We ran DFT (PBEsol) on v_Ga^0 in Ga4HfV2 (I4/mmm, #139) (28-atom cell, from the pure elements) and found that its E_f is 2.4 eV. When V_O^0 (site 6 of 8) in Al2GeMg3O8 (Cm, #8) (28-atom cell, from the pure elements) is calculated with DFT-LDA (remark: doubtful: it includes the strain energy of another functional's geometry), the E_f is 7.2 eV. We ran HSE06 hybrid DFT on Pb8Se3Te5 (Pmm2, #25) and found that its calculated maximum bandgap in the neighbourhood of the Fermi energy is 0.827 eV and its calculated gap between the highest occupied and lowest unoccupied levels is 0.827 eV. We ran rVV10 on a neutral Te vacancy (site 1 of 2) in TaTe2H (R3m) (28-atom cell, from the pure elements) and found that its E_f is 1.9 eV. When Mo2S7SeV2 (P3m1, #156) is calculated with HSE06+D3(BJ), the electronic density of states near the Fermi level (within about 0.4 eV) is 0.035 states/eV per atom, the spin polarisation of the electronic states near the Fermi level is 30.02 % and the maximum site-projected spin moment is 1.097 Bohr magnetons. Experimentally, O5V2 (Pmmn) has an optical gap of 2.31 eV (powder, diffuse reflectance). When high-pressure δ-O5V2 is calculated with HSE06 hybrid DFT, the calculated maximum bandgap in the neighbourhood of the Fermi energy is 2.777 eV and the calculated gap between the highest occupied and lowest unoccupied levels is 2.777 eV. We ran revTPSS on Br substituting for I in a sheet of AcPtI (25% Br) (remark: doubtful) and found that its ionisation energy is 4.6 eV. When Fe_Cr^0 in Cr2FeKO8 (C2/m, #12) (36-atom cell) is calculated with HISS (remark: not the ground state), the calculated maximum bandgap in the neighbourhood of the Fermi energy is 3.431 eV, the calculated gap between the highest occupied and lowest unoccupied levels is 3.431 eV, the net μ_spin per cell is 17 Bohr magnetons and the maximum site-projected spin moment is 4.218 Bohr magnetons. We ran HSE12 on CaFH2Rb (P4/mmm, #123) and found that its calculated maximum bandgap in the neighbourhood of the Fermi energy is 4.629 eV and its calculated gap between the highest occupied and lowest unoccupied levels is 4.629 eV. We ran r2SCAN meta-GGA on a (001)-oriented AuLa4Ru surface (C2/c, #15) (12.2 Å film) and found that its work function is 2.6 eV. Experimentally, CdTe (F-43m) has an ionisation energy of 5.9 eV (sum of gap and electron affinity). We ran HSE06 hybrid DFT on a (101)-oriented CdTe surface (P4_2/mnm, #136) (11.9 Å film) and found that its ionisation energy is 5.9 eV. We ran PBEsol+DMFT on Ta_Hf (14-fold site) in CoHf6P2 (P31m, #157) (1 in 18) and found that its max. long-lived d moment (PM state) is 0.103 Bohr magnetons and its largest instantaneous d-shell magnetic moment is 1.438 Bohr magnetons. We ran GW (G0W0@r²SCAN) on V_O^0 in Bi2CaO6 (P-31m, #162) (27-atom cell) and found that its calculated maximum bandgap in the neighbourhood of the Fermi energy is 2.378 eV and its calculated gap between the highest occupied and lowest unoccupied levels is 2.378 eV. We ran r2SCAN meta-GGA on a (11-20)-oriented NSc2Sn surface (R-3m, #166) (8.2 Å film) and found that its surface energy is 1.5 J/m^2. We ran DFT (PBEsol) on a (100)-oriented SbScY surface (P4/nmm, #129) (4.3 Å film) and found that its work function is 3.3 eV. We ran HISS on the (11-20) surface of Cd3HgTe4 (P3m1) (9.2 Å film) and found that its conduction band minimum below the vacuum level is 3.7 eV. We ran DFT (PBEsol) on Zr substituting for Hf in rock-salt HfN (Fm-3m) (1 in 27) and found that its substitutional energy is -0.2 eV. We ran HSEsol on a (001)-oriented Ba2GeO4 surface (I4/mmm, #139) (6.5 Å film) and found that its calculated band-gap energy is 3.2 eV. We ran r2SCAN meta-GGA on the (11-20) surface of Ir2Rh7 (P-31m) (7.0 Å film) and found that its surface energy is 2.7 J/m^2. We ran r2SCAN meta-GGA on AgAuCaSr (F-43m, #216) and found that its lowest optical-branch frequency at the BZ center (negative for an imaginary mode) is 48.87 cm⁻¹. We ran r2SCAN meta-GGA on Cr16Ti5V3 (P-43m, #215) and found that its mass density is 6.615 g/cm^3, its ⟨d_NN⟩ is 2.515 Å, its cell length a is 6.748 Å, its average bond length from Ti to its 16 closest atoms is 2.831 Å and its average bond length from V to its 16 closest atoms is 2.825 Å. We ran r2SCAN meta-GGA on Pd_Co (site 3 of 3) in Co4Mn3Pt (P-4m2, #115) (1 in 16) (remark: doubtful) and found that its cell length a is 3.665 Å and its average distance from the dopant site to its 12 nearest neighbors is 2.616 Å. Experiment gives Ba5Nb4O15 (P-3m1) an optical gap of 3.91 eV (at an unstated temperature, from the onset of diffuse reflectance, on a powder). We ran DD-RSH-CAM on Ba5Nb4O15 (P-3m1, #164) and found that its calculated maximum bandgap in the neighbourhood of the Fermi energy is 5.212 eV and its calculated gap between the highest occupied and lowest unoccupied levels is 5.212 eV. We ran r2SCAN meta-GGA on a (001)-oriented RbSb surface (P2_12_12_1, #19) (12.7 Å film) and found that its surface energy is 0.2 J/m^2. When Ti3Mo2Co (P4/mmm) is calculated with optB88-vdW, the electronic density of states near the Fermi level (within about 0.2 eV) is 1.148 states/eV per atom, the spin polarisation of the electronic states near the Fermi level is -1.13 % and the maximum site-projected spin moment is 0.306 Bohr magnetons. We ran r2SCAN meta-GGA on a (100)-cut slab of Br5InNa4 (about 14 Å thick ({310} on the underlying cubic axes), with Ag for the outermost Na) and found that its calculated band-gap energy is 1.5 eV. When the (110) surface of AuInSb (F-43m) (9.4 Å film) is calculated with HSE06 hybrid DFT (remark: doubtful), the electronic density of states near the Fermi level (within about 0.2 eV) is 0.416 states/eV per atom. When AsIrSb (P2_1/c, #14) is calculated with DFT (PBEsol), the mean atomic volume is 20 A^3/atom. We ran HISS+SOC on BaCuScTe3 (P2_1/m, #11) and found that its calculated min. direct gap is 0.961 eV and its hole effective mass m_h* harmonically averaged over directions is 0.353 m_0. We ran DFT (PBEsol) on Cd4SnS3Te2 (R3m) and found that its second-order elastic constant C33 is 95.61 GPa, its second-order elastic constant C44 is 30.48 GPa, its polycrystalline Poisson's ratio ν (Hill average) is 0.330, its polycrystalline longitudinal sound velocity is 3.916 km/s, its transverse sound velocity v_t of the polycrystalline aggregate is 1.972 km/s and its θ_D from the mean sound velocity is 230.8 K. We ran HSE06 hybrid DFT on Hg2S2SeTeZn2 (Cm, #8) and found that its enthalpy of mixing ΔH_mix from the Cm end members HgZnSSe and HgZnSTe is 6.897 meV per atom. When RuPt12Pd3 (P4/mmm) is calculated with HSE06 hybrid DFT, the electronic density of states near the Fermi level (within about 0.4 eV) is 1.056 states/eV per atom.